Pd2GaSb [Pmn21] by MACE-MPA-0 (machine-learned potential) (remark: without LO-TO splitting) => highest zone-center phonon frequency 175 cm-1
IrGe, (001)-cut slab, about 9 Å thick, with gallium in place of the outermost germanium by GGA-PBEsol => work function 4.49 eV
CoPtSi2 [Pmc2_1], (010) surface, 5.9-Å-thick slab by LDA (remark: doubtful: it includes the strain energy of another functional's geometry) => surface energy 2.65 J/m2
perovskite YTiO3 [Pnma], (001) surface, 5.2-Å-thick slab by LDA => mean distance to the nearest neighbour 1.963 Å, distance between the film's outermost nuclei 4.148 Å, shortest distance between two atoms 1.837 Å
w-BN [P6_3mc], (11-20) surface, 3.8-Å-thick slab by HSE06@PBE => ionization energy 7.08 eV
BeGeAs2 [R3m] by LDA => formation energy -0.12 eV/atom
BiAuO3 [Ama2], (010) surface, 6.6-Å-thick slab by GGA-PBEsol => mean distance to the nearest neighbour 2.008 Å, distance between the film's outermost nuclei 4.326 Å, shortest distance between two atoms 1.942 Å
ordered W0.5Mo0.5GeSi [Amm2], substitutional Hf impurity at the W site, dopant: Hf, 25% by r²SCAN => density of states within about 0.4 eV of the Fermi level 0.217 states/eV per atom
Na3LiAgCl3Br2 [Imm2] by GGA-PBEsol (remark: doubtful) => hole mass (harmonic mean over directions) 1.543 m_e
MoReNi4 [C2/m], (100) surface, 15.3-Å-thick slab by PET-OMat-S (machine-learned potential) => surface energy 2.43 J/m2
Ru, (0001)-cut slab, about 9 Å thick, with nickel in place of the outermost ruthenium by GGA-PBE => work function 4.78 eV
ordered AlP0.5As0.5 [P3m1], substitutional Ge impurity at the Al site (next to 3 As and 1 P), 1 of 18 replaced by GGA-PBE => lattice constant a 3.976 Å, lattice constant c 6.515 Å, mean distance from the doped site to its 4 nearest neighbours 2.502 Å, change in volume per atom 0.404 %
A15 Ti3Ir, substitutional Pt impurity at the Ir site, 1 of 8 replaced by r²SCAN (remark: doubtful: it includes the strain energy of another functional's geometry) => substitution energy -0.30 eV
NaAgO [F-43m], (110) surface, 7.9 Å film by RPBE => ionization energy 3.24 eV
rock-salt VC [Fm-3m], N substituting for C, 1 in 16 by PET-MAD-S 1.6 (machine-learned potential) => substitution energy -1.23 eV
MnNiTe2 [R-3m] by SevenNet-l3i5 (machine-learned potential) => formation energy -0.08 eV/atom
BiTeCl [P6_3mc], at a (0001) biaxial strain of +1.6%, indices referred to the ordered structure's axes by HSE => calculated widest gap near the Fermi level 1.588 eV, calculated gap between filled and empty levels 1.588 eV; vs observed: unstrained BiTeCl (polar hexagonal layered, P63mc): band gap = 0.7 eV (optical spectroscopy)
SnSb2Te4 [R-3m] by LDA (remark: doubtful: the gap is so narrow that the bands may be crossed or inverted) => calculated smallest direct gap 0.031 eV
rutile VO2 by PET-OMat-S (machine-learned potential) (remark: doubtful: it relaxed to a cell whose proportions differ from the given one's by over 8%) => volume 10.3 Å³/atom; vs observed: volume = 9.77 Å³/atom (diffraction)
Ta2S5 [Pmmn] by GGA-PBEsol => calculated band gap 0.20 eV
ordered Ga0.5Al0.5As [R3m], (11-20) surface, 8.0-Å-thick slab by GGA-PBEsol => ionization energy 5.18 eV
Ga2AlN3 [I-4m2], substitutional Ge impurity at the N site (next to 4 Ga), 1 of 15 replaced by GGA-PBE => net spin moment of the cell 1 μB, largest spin moment on one atom 0.132 μB
NiCuAl2 [P4/mmm], (110) surface, 8.3 Å film by LDA => surface energy 1.75 J/m2
Hf3Ti3NiAl2 [Amm2] by GGA-PBEsol => lattice constant a 3.168 Å, lattice constant b 13.14 Å, lattice constant c 7.572 Å, density 8.344 g/cm³, mean distance to the nearest neighbour 2.658 Å, mean distance from Hf to its 2 nearest neighbours 2.650 Å